DFT results

| Formula | Space group | System | Functional | Remark | Result | experiment |
|---|---|---|---|---|---|---|
| Rb2SiH6 | No. 225 | - | DFT-r2SCAN | - | theoretical minimum direct energy gap 2.985 eV | - |
| Sn2SiSSe5 | P3m1 | - | r²SCAN+rVV10 | - | theoretical minimum direct energy gap 0.919 eV | - |
| Ag2PbSiSe2Te2 | C2 | - | DFT-PBEsol | - | theoretical minimum direct energy gap 0.762 eV | - |
| LaMoN3 | No. 11 | under biaxial strain of -2% in the (001) plane | DFT-r2SCAN | - | theoretical minimum direct energy gap 1.563 eV | - |
| AlB5N6 | No. 156 | under biaxial strain of -1.2% in the (10-10) plane | GFN1-xTB (tight binding) | - | theoretical minimum direct energy gap 1.095 eV | - |
| TlSbF6 | R-3m | started as R-3m | DD-RSH-CAM | - | theoretical minimum direct energy gap 8.414 eV | - |
| SnSSe | No. 186 | - | HSE06@PBE | - | theoretical minimum direct energy gap 1.732 eV | - |
| NaBiAg2Cl6 | R3 | at 6 GPa | GW (G₀W₀@HSE06) | - | theoretical minimum direct energy gap 5.171 eV | - |
| ScAlN2 | C2/m | on the lattice of InAlN2 | DFT-r2SCAN | - | theoretical minimum direct energy gap 2.114 eV | - |
| CsCuF6 | No. 148 | under biaxial strain of +1% in the (10-10) plane | DFT-r2SCAN | - | theoretical minimum direct energy gap 1.352 eV | - |
| Hg2Zn5S7 | No. 119 | -3% biaxial strain in (001), no Poisson relaxation | DD-PBE0 | - | theoretical minimum direct energy gap 1.881 eV | - |
| Ga2B2N3As | No. 44 | lattice parameters set to Al2B2N3As values | rev-vdW-DF2 | - | theoretical minimum direct energy gap 1.710 eV | - |
| C10H12N2 | No. 14 | under 0.5 GPa | evGW@r²SCAN | - | theoretical minimum direct energy gap 6.928 eV | - |
| CdTiN2 | No. 156 | lattice parameters set to ZnTiN2 values | DFT-HSE06 | - | theoretical minimum direct energy gap 2.668 eV; directionally averaged hole effective mass (harmonic mean) 0.418 m_e | - |
| YAlCl6 | No. 5 | under biaxial strain of +2% in the (001) plane | HSE06+D3 | - | theoretical minimum direct energy gap 5.866 eV; strain energy per atom 3.707 meV/atom; ⟨σ∥⟩ (tension positive) 1.209 GPa | - |
| wurtzite-kesterite Ag2ZnSiS4 | - | - | DFT-HSE06 | - | theoretical minimum direct energy gap 3.107 eV | optical gap = 3.28 eV (at an unstated temperature, by diffuse reflectance spectroscopy) |
| PdGa2Br4Cl2 | No. 139 | - | DFT-HSE06 | - | theoretical minimum direct energy gap 1.042 eV | - |
| Ba3SSe2 | No. 164 | - | GW (G₀W₀@r²SCAN) | - | theoretical minimum direct energy gap 3.658 eV | - |
| C6H5BrN2 | P-1 | - | HSE06+D3(BJ) | doubtful: the cell isn't fully relaxed | theoretical minimum direct energy gap 3.034 eV; directionally averaged hole effective mass (harmonic mean) 4.198 m_e | - |
| TlYbS2 | No. 194 | lattice parameters set to CsYbS2 values | DD-PBE0 | 4f levels left out | theoretical minimum direct energy gap 2.892 eV | - |
| C4H4N8O2 | No. 14 | under 6 GPa | HSE06+D3(BJ) | - | theoretical minimum direct energy gap 3.360 eV | - |
| C20H17N3O3 | No. 1 | under 1.5 GPa | HSE06+D3(BJ) | - | theoretical minimum direct energy gap 4.081 eV | - |
| ZrP2O6H2 | No. 164 | under biaxial strain of +1.6% in the (0001) plane | HSE06+D3 | - | theoretical minimum direct energy gap 5.915 eV; strain energy per atom 4.135 meV/atom; ⟨σ∥⟩ (tension positive) 3.376 GPa | - |
| Cu2BiScSe4 | Amm2 | - | mBEEF | - | theoretical minimum direct energy gap 0.750 eV | - |